crystal & space group & system & method & remark & result & expt. \\
\hline
BeI$_2$ & I4$_1$/acd & - & SCAN & - & volume per atom 35.0 A^3/atom & volume = 33.01 Å³/atom (diffraction) \\
lillianite Pb$_3$Bi$_2$S$_6$ & - & - & PBE0 & it relaxed far from the starting structure & computed VBM–CBM gap 1.80 eV & - \\
VOCl & Pmmn & - & optB86b-vdW & - & enthalpy of formation -1.98 eV atom⁻¹ & formation enthalpy = -602.5 kJ/mol, or -2.081 eV/atom (298 K) \\
orthorhombic CuGeO$_3$ & - & - & HSEsol & - & volume per atom 12.0 A^3/atom & volume = 11.95 Å³/atom (diffraction) \\
t-Na$_3$PS$_4$ & - & - & r2SCAN, harmonic & - & highest vibrational frequency at Γ including longitudinal-transverse optical splitting 562 1/cm & - \\
KAsSe2 & Cc & - & HSE06+D3 & - & volume per atom 28.5 A^3/atom & KAsSe2 (P1): volume = 30.79 Å³/atom (diffraction) \\
kagome metal CsTi$_3$Bi$_5$ & - & - & optB88-vdW & - & net magnetic moment μ 0.00 μB per atom & - \\
Ca$_2$CuO$_3$ & Immm & - & revPBE+D3 & - & c$_{33}$ 269 GPa; c$_{44}$ 104 GPa; c$_{66}$ 41.3 GPa & - \\
δ-MoN & P63mc & - & r2SCAN0 & - & enthalpy of formation -0.45 eV atom⁻¹ & MoN (phase not stated): formation enthalpy = -17 kcal/mol \\
Pb$_2$V$_2$O$_5$(SeO$_3$)$_2$ & P$\bar{1}$ & structure from r2SCAN relaxation & HSE06 hybrid DFT & - & computed VBM–CBM gap 3.66 eV & Pb2V2O5(SeO3)2 (triclinic): band gap = 2.39 eV \\
Al & Fm-3m & - & r2SCAN meta-GGA & - & cohesive energy per atom 3.60 eV atom⁻¹ & cohesive energy = 326.4 kJ/mol, or 3.383 eV per atom (enthalpy of atomization) \\
anti-CdI2-type Ta$_2$C & - & - & r2SCAN+rVV10 & - & volume per atom 13.7 A^3/atom & volume = 13.77 Å³/atom (293 K, diffraction) \\
monoclinic GaTe & - & geometry: r2SCAN-rVV10 & PBE0 & - & computed lowest direct bandgap 2.32 eV & band gap = 1.8 eV (monoclinic, direct) \\
Zn$_2$SiO$_4$ & R$\bar{3}$ & - & SCAN & - & computed VBM–CBM gap 3.42 eV & band gap = 5.4 eV (willemite) \\
ScAlO3 perovskite & Pnma & - & BEEF-vdW & - & enthalpy of formation -3.28 eV atom⁻¹ & - \\
Na$_2$Ti$_6$O$_{13}$ & C2/m & - & AM05 & - & lattice parameter a 15.126 Å; unit-cell parameter b 3.730 Å; c lattice constant 9.174 Å; unit cell parameter beta 99.08 deg & - \\
Fe2MnSi & Fm-3m & - & DFT-LDA & - & volume per atom 10.2 A^3/atom & volume = 10.92 Å³/atom (diffraction) \\
B2 CoAl & Pm-3m & - & BLYP & - & lattice parameter a 2.878 Å & a = 2.85 Å (CsCl type) \\
bytízite (Cu$_3$SbSe$_3$) & - & - & LAK & - & lattice parameter a 8.127 Å; unit-cell parameter b 10.742 Å; c lattice constant 7.233 Å & a = 7.981, b = 10.604, c = 6.834 Å (powder, X-ray diffraction, on the paper's own axes) \\
Al2W3O12 & Pbcn & - & r2SCAN, Reuss's bound at 300 K & - & K$_0$ 56 GPa & - \\
PrRu4P12 & Im-3 & - & HSE06+D3 & - & K$_0$ 202 GPa & bulk modulus = 207 GPa (filled skutterudite) \\
hexagonal ReB$_2$ & - & - & PET-MAD (a learned potential that was trained on r2SCAN), at its own relaxed structure and not DFT's & - & enthalpy of formation -0.48 eV atom⁻¹ & - \\
Co2SiO4 & Pnma & - & DFT (PBEsol) & - & enthalpy of formation -1.53 eV atom⁻¹ & formation enthalpy = -353 kcal/mol (single crystal, 298 K) \\
NaYbS$_2$ & R$\bar{3}$m & - & HSE06 hybrid DFT & - & enthalpy of formation -1.84 eV atom⁻¹ & - \\
rock-salt MgS & Fm$\bar{3}$m & - & PBE+D3 & - & c$_{33}$ 163 GPa; c$_{44}$ 56.5 GPa; c$_{66}$ 56.5 GPa & - \\
α-Li$_3$N & - & structure from r2SCAN relaxation & CAM-B3LYP & - & computed lowest direct bandgap 5.25 eV & - \\
wurtzite CdS & P6$_3$mc & geometry: r2SCAN-rVV10 & DFT (PBEsol) & on the structure from r²SCAN+rVV10, of the electrons alone, at long wavelengths & optical index n 2.51; linear birefringence 0.0173 & refractive index = 2.44, size of the birefringence = 0.03 (single crystal) \\
CaCu5-type LaNi5 & P6/mmm & - & r2SCAN meta-GGA & - & net magnetic moment μ 0.30 μB per atom & - \\
Cs$_2$In$_2$(Te$_4$O$_{10}$)(TeO$_3$)$_2$ & P$\bar{1}$ & - & DFT (PBEsol) & - & computed VBM–CBM gap 2.99 eV & - \\
Sr$_2$YbNbO$_6$ & P2$_1$/c & - & PBE+D3 & - & lattice parameter a 5.790 Å; unit-cell parameter b 5.845 Å; c lattice constant 10.016 Å; unit cell parameter beta 125.09 deg & a = 5.79, b = 5.817 Å (295 K, neutron powder diffraction, on the paper's own axes) \\
1T-NiTe$_2$ & P$\bar{3}$m1 & - & DFT-LDA & - & m$_{spin}$(Ni) 0.00 μ_B & - \\
ZrGeO4 & I41/a & - & MS2 & - & c$_{33}$ 317 GPa; c$_{44}$ 74.4 GPa; c$_{66}$ 96.8 GPa & - \\